[r2SCAN+U] FeBa₂KGe₂O₈ (space group P3̄m1): formation energy = -2.30 eV/atom
[r2SCAN] BaAcScZrO6 (space group P1): volume = 14.3 Å³/atom
[r2SCAN+rVV10] Sr3ThTl2Pb6 (space group P-3m1): formation energy = -0.42 eV/atom
[r2SCAN+rVV10] SnCs₂Cl₄ (space group I4/mmm): shear modulus = 7 GPa, Young's modulus = 20 GPa
[r2SCAN+rVV10] AlAgSe₂ (space group P2₁2₁2₁): density = 4.98 g/cm³, energy above competing phases = 14 meV/atom, cohesive energy = 3.78 eV/atom [observed: AlAgSe2 (chalcopyrite, I-42d): density 5.07 g/cm³ (X-ray)]
[TASK] GaAl4Sb5 (space group I-4): theoretical excess of the least direct gap over the band gap in TASK = 0.48 eV
[strained cells' levels (r2SCAN, without spin-orbit coupling)] Ga₃PTe₃ (space group Cc), temperature: 900, bands: hse06, carriers: holes, doping: 19: holes' deformation potential = 2.2 eV
[HSE06] HfTaO3N (space group P21): theoretical band gap = 4.22 eV [observed: Ta0.5Hf0.5N0.5O1.5 (alloy, P21/c): band gap 2.27 eV (diffuse reflectance)]
[r2SCAN] SiP₄ (space group R3̄m): volume = 14.9 Å³/atom
[r2SCAN] Sc₂CdO₄ (space group Pnma): theoretical Kane energy of the transition across the least direct gap = 0.03 eV
[PBEsol] tetragonal PbTeO₃, temperature: 300: lattice thermal conductivity along c at 300 K by the Boltzmann equation in PBEsol = 0.87 W/(m K)
[phonons alone in r2SCAN, at 300 K] Co₂DyB₂ (space group I4/mmm): mean free path of electrons at 300 K in r2SCAN = 12.5 nm
[linear response in PBEsol] Ti₄ScN₅ (space group I4/m): electron-phonon coupling λ = 0.61
[r2SCAN] Ca₆CBi₂O (space group Fm3̄m), (111) surface plane: ionization potential = 3.46 eV
[PBEsol] Os₄TaHfSc₂ (space group P4/mmm): resistivity at 300 K of a square wire 8 nm wide = 19.1 μΩ cm
[r2SCAN] Cu₂ThP₂ (space group P3̄m1): magnetic moment = 0.00 μB/atom
[r2SCAN] AuAg₂Ge₂Si₃P₆ (space group Cm): free path beyond which half of the heat is carried at 300 K by the Boltzmann equation in r2SCAN = 33.8 nm, share of the heat-carrying phonons' scattering that is by four-phonon collisions at 300 K by the Boltzmann equation in r2SCAN = 11.7 %
[r2SCAN] Nb4MoSiP2 (space group I4/mcm), spin-orbit: if heavy: logarithmic mean energy of the phonons that couple in r2SCAN, with any correction for spin-orbit coupling = 20.5 meV, London penetration depth without defects in r2SCAN, with any correction for spin-orbit coupling = 75 nm, coherence length without defects in r2SCAN, with any correction for spin-orbit coupling = 253 nm, spread of the superconducting gap over the Fermi surface in r2SCAN, with any correction for spin-orbit coupling = 26 %, product of λ and the phonons' mean square energy in r2SCAN, with any correction for spin-orbit coupling = 273 meV²
[r2SCAN] Y₅N₃S₂ (space group R3̄m): formation energy = -2.08 eV/atom
[r2SCAN] NbS₄ (space group P4/mcc): bulk modulus = 76 GPa
[r2SCAN] HfSc₂LiO₂N₂ (space group Pmmm): magnetic moment = 0.00 μB/atom
[HSE06] AlSi₃C₃N (space group R3m): complexity factor of the electrons in HSE06 = 3.3, electron mass in HSE06, in the lightest direction = 0.30 mₑ, electron mass in HSE06, in the heaviest direction = 0.32 mₑ, least vertical distance from the electrons' band to the next, near its edge, in HSE06 = 1.91 eV, assured complexity factor of the electrons in HSE06 = 3.3, assured density-of-states mass of the electrons in HSE06 = 0.67 mₑ
[r2SCAN] L-SbOF (space group Pnma): density = 4.91 g/cm³, energy above competing phases = 29 meV/atom, cohesive energy = 3.97 eV/atom
[r2SCAN+rVV10] 2H-MoSe₂ (space group P6₃/mmc): lattice thermal conductivity along a at 300 K by the Boltzmann equation in r2SCAN = 49.07 W/(m K), lattice thermal conductivity along b at 300 K by the Boltzmann equation in r2SCAN = 49.07 W/(m K), lattice thermal conductivity along c at 300 K by the Boltzmann equation in r2SCAN = 1.64 W/(m K), free path beyond which half of the heat is carried at 300 K by the Boltzmann equation in r2SCAN = 124.4 nm, mean lattice thermal conductivity with one isotope of each element at 300 K by the Boltzmann equation in r2SCAN = 36.04 W/(m K), share of the heat-carrying phonons' scattering that is by four-phonon collisions at 300 K by the Boltzmann equation in r2SCAN = 2.0 % [observed: thermal conductivity 35 W/(m K) (in the basal plane, 295 K, time-domain thermoreflectance), thermal conductivity 2.5 W/(m K) (along c, 295 K, time-domain thermoreflectance)]